Calculated properties

compound  space group  measured  functional  cell volume per atom [Å³/atom]
Ba2H2Te  I4/mmm  -  r2SCAN+rVV10  26.4
GdAl2  Fd-3m  -  DFT-r2SCAN  20.4
BaLuScO4  C2/m  -  DFT-PBEsol  14.0
SbTe  P-3m1  -  DFT-r2SCAN  33.7
ordered Rb0.5Li0.5OsO3  P-31m  -  DFT-r2SCAN  15.6
HoPd2Ge  Pnma  -  DFT-PBE  18.4
ZrMnPd2  Fm-3m  -  DFT-r2SCAN  16.9
KVTe2  R-3m  -  DFT-PBE  29.9
monoclinic LaMn7O12  -  -  r2SCAN+U  10.5
ReMnSi  Pnma  -  DFT-r2SCAN  13.8
Pd3US4  Pm-3n  -  DFT-r2SCAN  18.7
PaPt2Ga  Pnma  -  DFT-r2SCAN  18.8
Mn3In  I4/mmm  -  DFT-r2SCAN  16.7
TiSnF8  P4/mmm  -  r2SCAN+rVV10  12.3
KBaFeH6  F-43m  -  DFT-r2SCAN  13.6
rosiaite (PbSb2O6)  -  volume 14.49 Å³/atom (diffraction)  DFT-HSE06  14.8